PBE+U predicts that F6Fe4O6Zn3 (I-42m) has a largest atomic spin magnetic moment of 4.130 μ_B. HSE06@PBE predicts that CCaFKO3 (P-6m2) has a computed band gap E_g of 6.18 eV. LDA+SOC predicts that WGe2 (tungsten digermanide) (I4/mmm) has a density of states N(E) averaged over approximately E_F ± 0.2 eV of 0.292 states/eV per atom and a mean Fermi speed of 4.597 10⁵ m/s. DFT-PBE predicts that Ca2O5Zn3 (Immm) has a mean atomic volume of 12.4 Å3/atom. SevenNet-0 (machine-learned potential) predicts that CRe2SiY (Cmcm) (ε_biax = +1% in the (001) plane) has a mean atomic volume of 15.9 Å3/atom. DFT-PBE predicts that Ba2SnO4 (barium orthostannate) (I4/mmm) (remark: without LO-TO splitting) has a highest phonon wavenumber at q = 0 (without LO–TO splitting) of 554 cm^-1. DFT (r2SCAN) gives a 2D form of FeS (iron(II) sulfide) (uniaxial ΔL/L_0 = +0.75% along the in-plane direction orthogonal to a shortest lattice vector) a density of states N(E) averaged over approximately E_F ± 0.2 eV of 0.448 states/eV per atom. DFT-PBE gives Ga2NP (P3m1) (on the lattice of Al2NP) (remark: without LO-TO splitting) a highest phonon wavenumber at q = 0 (without LO–TO splitting) of 575 cm^-1. PET-OMat-S (machine-learned potential) gives Cr2O3 (R-3c) (+1% biaxial strain in the (0001) plane) a mean atomic volume of 10.4 Å3/atom. Experiment gives unstrained Cr2O3 (R-3c) a volume of 9.65 Å³/atom (diffraction). DFT (LDA) gives GeSi (R-3m) (ε_biax = -0.5% in the (11-20) plane) a mean atomic volume of 20.4 Å3/atom. DFT-PBEsol predicts that As3Ga4P (Pc) (ε_biax = +1% in the (010) plane) has a distance from arsenic to the furthest atom in its first coordination sphere of 2.475 Å and a (010) out-of-plane strain of -0.522 %. DFT-PBEsol gives GeN2Zr (P-6m2) a mean atomic volume of 12.3 Å3/atom. HSE06@PBE predicts that GeO8Si2Sn (Imm2) (at a pressure of 15 GPa) has a computed lowest direct bandgap of 5.173 eV. DFT-PBE gives BaMgF4 (barium magnesium fluoride) (P4/mmm) an E_f of -3.46 eV per atom. DFT (r2SCAN) gives fcc calcium (at a pressure of 4 GPa) a density of states N(E) averaged over approximately E_F ± 0.2 eV of 1.054 states/eV per atom. r2SCAN+rVV10 gives N3Nb5V (Cm) (+1.5% biaxial (001) strain at constant perpendicular cell length) a density of states N(E) averaged over approximately E_F ± 0.2 eV of 0.442 states/eV per atom. vdW-DF-cx gives SnO2 (tin dioxide) (P4_2/nmc) (remark: doubtful: the cell is unstable against strain in DFT) a bulk modulus B_0 of 176 GPa. In experiments on SnO2 (P42/mnm), the bulk modulus is 203 GPa (polycrystal, 293 K, adiabatic). SevenNet-l3i5 (machine-learned potential) gives Al4InSb5 (Cm) a G_VRH of 16.08 GPa, a polycrystalline Young's modulus (Hill) of 42.96 GPa, a Poisson's ratio from the Hill-averaged bulk and shear moduli of 0.335, a theoretical Vickers hardness (H_v, empirical model) of 2.429 GPa, a polycrystalline longitudinal elastic wave velocity v_l of 3.842 km s⁻¹ and a polycrystalline shear wave velocity of 1.913 km s⁻¹. DFT (LDA) predicts that KYIn2Sb2 (Pmm2) (at 3 GPa) (remark: doubtful) has a density of states N(E) averaged over approximately E_F ± 0.2 eV of 0.241 states/eV per atom. DFT-PBEsol predicts that HfZr2O6 (C2) (on the lattice of HfTi2O6) has a wavenumber of the lowest-lying optical phonon at the Brillouin zone centre (negative if imaginary) of 80.69 cm^-1, an average high-frequency dielectric constant of 3.081 and a static refractive index n(0) averaged over directions of 1.755. PBE+U predicts that F6LiNiTl2 (Fm-3m) has a mean atomic volume of 13.3 Å3/atom. hybrid DFT (HSE06) predicts that BIn2LaO6 (R32) has a computed lowest direct bandgap of 2.705 eV. DFT (r2SCAN) gives C2N3Ti5 (R-3m) a mean atomic volume of 9.8 Å3/atom. DFT (r2SCAN) gives La2ZnTiO6 (R-3) (remark: doubtful) a hole conductivity effective mass (directional harmonic mean) of 0.985 m₀. DFT-PBEsol predicts that Al2BiO6Sc (R32) has a mean atomic volume of 10.1 Å3/atom. DFT-PBE predicts that Hg2Se3TeZn2 (Fmm2) (at the lattice parameters of Cd2Zn2TeSe3) has an average nearest-neighbor distance of 2.566 Å and a ⟨d⟩ from the Hg site to its 4 NNs of 2.728 Å. HSE06@PBE predicts that AlCl6Cs2Na (Fm-3m) has a computed band gap E_g of 5.59 eV. HSE06@PBE gives MgS3Zn2 (Cc) a computed lowest direct bandgap of 3.875 eV. r2SCAN+D4 predicts that Hg4SeTe3 (R3m) has a mean atomic volume of 33.6 Å3/atom. GFN1-xTB (tight binding) predicts that TiS2 (titanium disulfide) (P-3m1) (remark: doubtful: it relaxed to a cell whose proportions differ from the given one's by over 8%) has a density of states N(E) averaged over approximately E_F ± 0.2 eV of 0.361 states/eV per atom, a mean Fermi speed of 0.994 10⁵ m/s, a G_VRH of 15.53 GPa, a polycrystalline Young's modulus (Hill) of 41.99 GPa, a relative energy vs. the Fd-3m polymorph of -43.06 meV atom⁻¹ and a Poisson's ratio from the Hill-averaged bulk and shear moduli of 0.352. DFT-PBE predicts that Fe3Ni3P2 (C2) has a mean atomic volume of 11.1 Å3/atom. DFT-PBE gives AlP (aluminum phosphide) (P-6m2) an E_f of -0.15 eV per atom. Experimentally, AlP (cubic, F-43m) has a formation enthalpy of -164.4 kJ/mol (298 K).